formula; space group; case; lab value; method; average volume per atom [A^3/atom]
YCd; Pm-3m; -; volume 25.72 Å³/atom (diffraction); DFT (PBEsol); 25
B1 TiC; -; -; volume 10.13 Å³/atom (diffraction); r2SCAN meta-GGA; 10
CoNiAl2; P4/mmm; -; -; DFT (PBEsol); 12
Nb2Si2C3; I4/mmm; -; -; SevenNet-0 (machine-learned potential); 12
antifluorite Mg2Sn; -; +1.5% (001) biaxial strain; unstrained Mg2Sn (Fm-3m): volume 25.80 Å³/atom (diffraction); r2SCAN meta-GGA; 26
B1 CsF; -; -3% (001) biaxial strain; unstrained CsF (Fm-3m): volume 27.11 Å³/atom (diffraction); DFT-LDA; 23
AgCuSb2; P-3m1; -; -; WC; 21
RuO2; P4_2/mnm; -0.5% [110] uniaxial strain; unstrained RuO2 (P42/mnm): volume 10.45 Å³/atom (diffraction); GFN1-xTB (tight binding); 11
CaCN2; R-3m; at 8 gigapascals; CaCN2 (R-3m) at ambient pressure: volume 14.54 Å³/atom (diffraction); DFT (PBE); 13
211 MAX phase V2AlC; -; -; -; r2SCAN meta-GGA; 12
rhombohedral NaN3; -; -; -; DFT-LDA; 13
Ru2MoNi; P-6m2; -; -; DFT (PBEsol); 13